TaAl2 [Cmmm] by PBEsol -> ρ_calc 8.191 g/cm^3, average nearest-neighbour interatomic distance 2.724 angstrom, lattice parameter along the a axis 3.911 angstrom, unit-cell edge length b 12.26 angstrom, lattice parameter c 3.974 angstrom, average of the 12 shortest interatomic distances from the Al site 2.821 angstrom
Ge3Si3N8 [Cc], at 10 gigapascals by r2SCAN -> lattice parameter along the a axis 7.871 angstrom, unit-cell edge length b 13.60 angstrom, lattice parameter c 5.693 angstrom, ρ_calc 4.513 g/cm^3, average nearest-neighbour interatomic distance 1.728 angstrom, shortest bond length from Si to its first coordination sphere 1.693 angstrom
rutile ZnF2 [P42/mnm] by PBE -> lattice parameter along the a axis 4.795 angstrom, lattice parameter c 3.172 angstrom, ρ_calc 4.707 g/cm^3, average nearest-neighbour interatomic distance 2.064 angstrom; vs measured: a = 4.703, c = 3.134 Å (rutile), density 4.95 g/cm³ (298 K)
HgZnSTe [P3m1] by PBE+D4 -> mean atomic volume 27 A^3/atom
K6CoGe2O8 [P-1] by PBE+U -> lattice parameter along the a axis 6.437 angstrom, unit-cell edge length b 6.891 angstrom, lattice parameter c 7.830 angstrom
NbPBr [P-6m2], (0001) biaxial strain, ε = +1.5% by rev-vdW-DF2 (remark: doubtful) -> DOS within ~0.2 eV of E_F 0.431 states/eV per atom
Ta2NbN3 [Imm2], ε_[010] = -1.5%, uniaxial by PBEsol -> DOS within ~0.4 eV of E_F 0.091 states/eV per atom, ΔE vs. the undeformed cell 6.185 meV/atom, uniaxial normal stress (compression negative) -12.25 GPa
SnGeS2Se2, two-dimensional crystal, uniaxially strained by -2% along a shortest lattice vector by WC -> ΔE vs. the undeformed cell 3.607 meV/atom, uniaxial membrane stress (negative in compression) -1.498 N/m
hexagonal Ni2P, -3.6% uniaxial deformation along [0001], cell otherwise fixed by PBE -> theoretical electronic band gap 0.0 eV; vs measured: unstrained Ni2P (P-62m): band gap 0 eV (metallic, no gap)
SnSi4C5 [R3m], (0001) biaxial strain, ε = +3% by LAK -> mean atomic volume 12 A^3/atom
zinc-blende ZnS, ε_[111] = -1%, uniaxial by PBEsol -> lowest zone-center optical phonon frequency (negative if imaginary) 282.2 1/cm
anatase (TiO2), C2/c starting geometry by Buckingham (force field) -> energy difference ΔE relative to the anatase polymorph 0.000 meV/atom
TaMo2S3Se3 [P3m1] by optB88-vdW -> mean atomic volume 20 A^3/atom
beta-V2N [P-31m] by SevenNet-0 (machine-learned potential) -> mean atomic volume 11 A^3/atom
In2SbAs [P-4m2] by LDA -> ρ_calc 5.801 g/cm^3, average nearest-neighbour interatomic distance 2.696 angstrom, lattice parameter along the a axis 4.429 angstrom, lattice parameter c 18.66 angstrom, average of the 4 shortest interatomic distances from the In site 2.708 angstrom
ZnTiTeO6 [Cm] by LDA -> mean atomic volume 11 A^3/atom
Sn3PbS2Se2, two-dimensional crystal, biaxial strain ε_∥ = +1.5% by PBEsol -> average nearest-neighbour interatomic distance 2.652 angstrom, vertical height h between the lowest and highest atoms 2.792 angstrom, shortest bond length from Pb to its first coordination sphere 2.660 angstrom, maximum first-shell Pb–neighbour separation r_max 3.112 angstrom
AsI3 [R-3], at 2 gigapascals by SevenNet-0+D3(BJ) (machine-learned potential) -> mean atomic volume 34 A^3/atom; vs measured: AsI3 (R-3) at ambient pressure: volume 40.19 Å³/atom (diffraction)
BaPbZr2O6 [P4/mmm] by PBE (remark: doubtful: it includes the strain energy of another functional's geometry) -> formation energy -2.9 eV/atom
Sn6SSe2Te3 [C2/m] by PET-OMat-S (machine-learned potential) (remark: without LO-TO splitting) -> top zone-centre optical mode 134 1/cm
SrCaF4 [R-3m] by LDA -> theoretical electronic band gap 6.9 eV
Li2BiNbSe6 [P4/m], at 2 gigapascals by PBEsol -> volume strain ε_V -3.258 %
ZrSnO4 [P-4m2] by HSE06@PBE -> theoretical electronic band gap 3.1 eV
Ti2CN [P3m1], -1.2% uniaxial strain along [0001] by GFN1-xTB (tight binding) -> ΔE vs. the undeformed cell 1.255 meV/atom, uniaxial normal stress (compression negative) -3.914 GPa
A-Nd2O3 by PW91 -> magnetization M 1.2 μB per atom
Zr5AgSb3 [P63/mcm] by PBEsol -> DOS within ~0.4 eV of E_F 0.658 states/eV per atom
MnP-type NiSi, ε_[010] = -1%, uniaxial by PBEsol -> DOS within ~0.2 eV of E_F 0.247 states/eV per atom, ΔE vs. the undeformed cell 0.395 meV/atom, uniaxial normal stress (compression negative) -1.201 GPa
GaAlP2 [Cm] by PBEsol -> lattice parameter along the a axis 12.79 angstrom, unit-cell edge length b 3.860 angstrom, lattice parameter c 6.677 angstrom, ρ_calc 3.247 g/cm^3, average nearest-neighbour interatomic distance 2.360 angstrom, interaxial angle β in the conventional cell 100.1 °
Hf3ZrO8 [P1] by r2SCAN -> lattice parameter along the a axis 5.108 angstrom, unit-cell edge length b 5.177 angstrom, lattice parameter c 5.284 angstrom, ρ_calc 9.092 g/cm^3, average nearest-neighbour interatomic distance 2.070 angstrom, shortest bond length from O to its first coordination sphere 2.032 angstrom
Fe2Co3Ni3 [P-4m2] by PBEsol -> formation energy 0.0 eV/atom
ZrGeSi2S8 [I-4] by MACE-MPA-0 (machine-learned potential) -> mean atomic volume 20 A^3/atom
BaCo2Bi2O [P4/mmm] by MACE-MPA-0 (machine-learned potential) -> Voigt–Reuss–Hill shear modulus 10.83 GPa, E_VRH 30.39 GPa, C11 78.59 GPa, C12 51.23 GPa, C13 37.33 GPa, C33 68.19 GPa